DFT results

Compound	Symmetry	Theory	K0 [GPa]	experiment
Co2Ca3O6	No. 15	r²SCAN+U	124	Co2Ca3O6 (R-3c): bulk modulus = 154 GPa (powder, 295 K, synchrotron XRD in a diamond anvil cell to 32 GPa)
TiHfON2	No. 107	r2SCAN	170	-